DFT results

- HgPbS₂ (space group No. 115): rVV10 mean atomic volume 31.8 A^3/atom
- Ta₃MnRh₄ (space group No. 139): PET-OMat-S (machine-learned potential) mean atomic volume 15.3 A^3/atom
- Cd₃HgZn₂Te₆ (space group No. 156), at 1 GPa: Stillinger-Weber (force field) mean atomic volume 31.3 A^3/atom
- Ag2SiSTe2 (space group Cmc21): r2SCAN meta-GGA mean atomic volume 26.9 A^3/atom
- YPt₂Ag₃ (space group No. 44): r2SCAN meta-GGA mean atomic volume 18.5 A^3/atom
- Sn₅C₃ (space group No. 121): r2SCAN meta-GGA mean atomic volume 20.0 A^3/atom
- Pb₅Se₄Te (space group No. 166), at 8 GPa: PET-MAD-S 1.6 (machine-learned potential) mean atomic volume 26.9 A^3/atom
- WIr₄Al₅ (space group No. 123): HSE06 hybrid DFT mean atomic volume 13.6 A^3/atom
- SiGe (space group No. 186), +0.5% biaxial strain in the (10-10) plane: PET-MAD-S 1.6 (machine-learned potential) mean atomic volume 21.6 A^3/atom
- Sb₄Se₃ (space group No. 166): PET-OMat-S+D3(BJ) (machine-learned potential) mean atomic volume 27.4 A^3/atom
- V₂GaC (space group No. 194): r2SCAN meta-GGA mean atomic volume 11.8 A^3/atom
- HgZn₃S₄ (space group No. 156): PBEsol+U mean atomic volume 20.0 A^3/atom
- Cr₃MnGa₂ (space group No. 99): vdW-DF2 mean atomic volume 13.1 A^3/atom
- Ti₄Ni₄In₂BiSb (space group No. 82), -0.5% biaxial strain in the (001) plane: CHGNet 0.3.0 (machine-learned potential) mean atomic volume 17.8 A^3/atom
- GaAl₂Sb₃ (space group No. 36): r2SCAN+D3(BJ)-ATM mean atomic volume 28.9 A^3/atom
- Sn₂Ge₂SSe₃ (space group No. 160), +1.5% uniaxial strain along [11-20]: DFT (PBEsol) (remark: doubtful: it relaxed to a cell whose proportions differ from the given one's by over 8%) mean atomic volume 23.5 A^3/atom
- Hg₈S₇Se (space group No. 156): DFT (PBEsol) mean atomic volume 25.8 A^3/atom
- orthorhombic-I hafnium(IV) oxide (space group No. 61): DFT (PBEsol) mean atomic volume 10.9 A^3/atom; vs experiment: volume = 11.04 Å³/atom (diffraction)
- Al₂B₂P₃As (space group No. 156): DFT-LDA mean atomic volume 15.9 A^3/atom
- InGa₃Al₄Sb₈ (space group No. 160): r2SCAN meta-GGA mean atomic volume 29.9 A^3/atom
- monoclinic disilver carbonate, at 2.5 GPa: HSE06 hybrid DFT mean atomic volume 12.6 A^3/atom; vs experiment: Ag2CO3 (P21/m) at ambient pressure: volume = 12.57 Å³/atom (diffraction)
- Ga2Al2P3As (space group P3m1): r2SCANh mean atomic volume 20.9 A^3/atom
- Cs₃KLi₄O₄ (space group No. 1): SevenNet-l3i5 (machine-learned potential) mean atomic volume 25.8 A^3/atom
- Al (space group P6/mmm): r2SCAN meta-GGA mean atomic volume 16.5 A^3/atom; vs experiment: Al (Fm-3m): volume = 16.41 Å³/atom (diffraction)
- bismuth sulphide (space group No. 167): r2SCAN meta-GGA mean atomic volume 27.8 A^3/atom; vs experiment: Bi2S3 (Pnma): volume = 25.36 Å³/atom (diffraction)
- CaAg₂SiSe₄ (space group No. 121): DFT (PBEsol) mean atomic volume 23.2 A^3/atom
- ZrS2 (space group P63mc), +1.2% uniaxial strain along [0001]: r2SCAN+D3(BJ) mean atomic volume 23.2 A^3/atom
- AlB₄N₅ (space group No. 119), at 10 GPa: r2SCAN+D3(BJ)-ATM mean atomic volume 6.5 A^3/atom
- SrRhAl₄Si₂ (space group No. 123): MS2 mean atomic volume 18.2 A^3/atom
- CdZn3Se3Te (space group P3m1): PBEsol+U mean atomic volume 25.2 A^3/atom
- barium metastannate (space group No. 62): MACE-MPA-0 (machine-learned potential) mean atomic volume 19.6 A^3/atom; vs experiment: BaSnO3 (Pm-3m): volume = 13.87 Å³/atom (diffraction)
- Ir₂PdLi₃ (space group No. 65): HSE06 hybrid DFT mean atomic volume 12.3 A^3/atom